First-principles data

At the PET-OMat-S (machine-learned potential) level, TiW4 (C2/m) (-2.25% uniaxial strain along [010]) shows an energy relative to the unstrained cell of 6.302 meV/atom and a uniaxial stress, positive in tension of -5.589 GPa.
At the r2SCAN meta-GGA level, cubic potassium trifluoromanganate shows a shear modulus (Hill average) of 32.37 GPa, a Young's modulus (Hill average) of 84.53 GPa, a largest spin moment on one atom of 4.565 μB, a Poisson's ratio (Hill average) of 0.306, a longitudinal speed of sound in a polycrystal of 5.795 km/s and a transverse speed of sound in a polycrystal of 3.065 km/s. In the lab, it shows a shear modulus of 32.5 GPa (VRH average of elastic constants of Aleksandrov et al.), an ordered moment of 5 μB (perovskite, for Mn), a Poisson's ratio of 0.294 (cubic perovskite, 298 K, Hill average of single-crystal elastic constants, ultrasonic pulse), a longitudinal speed of sound of 5.581 km/s (perovskite, single crystal, 298 K, Hill average of single-crystal constants, ultrasonic pulse) and a transverse speed of sound of 3.08 km/s (perovskite structure, polycrystal).